Simulation summary

Crystal, Space group, Theory, Cell volume per atom [Å³/atom], experimental value
Al1 F6 Na1 Zn1, No. 74, r2SCAN, 13.8, -
Br1 Cl1 Nb2 O4, No. 31, r²SCAN+rVV10, 18.8, -
spinel Lu2MgSe4, -, r²SCAN+rVV10, 26.5, -
Ca3 H2 O4, No. 166, r²SCAN+rVV10, 11.8, -
A15 Mo3Ge, No. 223, r2SCAN, 15.0, -
Ag1 Te1 Tl1, No. 62, r²SCAN+rVV10, 27.7, volume 27.63 Å³/atom (diffraction)
Pt1 Sn1 Tm1, No. 189, r2SCAN, 21.0, -
Ga4 Ni3, No. 230, r2SCAN, 13.0, volume 13.27 Å³/atom (diffraction)
As2 Cd1 Ni4, No. 136, r2SCAN, 13.8, -
Pd2 Re3, No. 164, BEEF-vdW, 15.2, -
Ir2 Sb2 Th1 Zr1, No. 122, r²SCAN+D4, 23.2, -
BaZr2TeS3, I4/mmm, r²SCAN+rVV10, 25.6, -
N2 Sr2 Zn1, No. 139, r²SCAN+rVV10, 18.7, volume 19.24 Å³/atom (diffraction)
As6 Co4 K3 W2, No. 139, r2SCAN, 20.2, -
Na2BaSrAs2, P4/nmm, r²SCAN+rVV10, 28.4, -
CsYbP, P4/nmm, r²SCAN+rVV10, 33.2, -
L12 TiPt3, Pm-3m, r2SCAN, 15.1, volume 14.80 Å³/atom (diffraction)
Ag1 La1 Si1, No. 109, r²SCAN+rVV10, 23.6, -
Ra2Sc2O5, Ima2, r2SCAN, 17.0, -
BiO2, C2/c, r²SCAN+rVV10, 14.0, volume 13.98 Å³/atom (diffraction)
Bi1 K2 O6 Ta1, No. 225, r²SCAN+rVV10, 13.4, -
Al2 Mg1 S4, No. 227, r2SCAN, 18.9, Al2 Mg1 S4 (Pnma): volume 19.10 Å³/atom (diffraction)
As1 O5 Ta1, No. 85, PBEsol, 12.4, -
Bi1 O2 Tl1, No. 119, r²SCAN+rVV10, 20.2, -
As1 Rh1 Sc1, No. 189, PBE, 16.6, -
La2 N1, No. 166, r2SCAN, 26.6, -
Ce1 Ga1 Ni1, No. 62, r2SCAN, 18.3, -
As1 Na3 S4, No. 161, r2SCAN, 22.0, -
GaAlSiO5, P-1, r2SCAN, 9.6, -
F6 Sn1 Th1, No. 4, r2SCAN, 14.4, -
O4 Te1 Th1, No. 14, r²SCAN+D4, 15.5, -
Ti4As5, P-3m1, r2SCAN, 18.5, -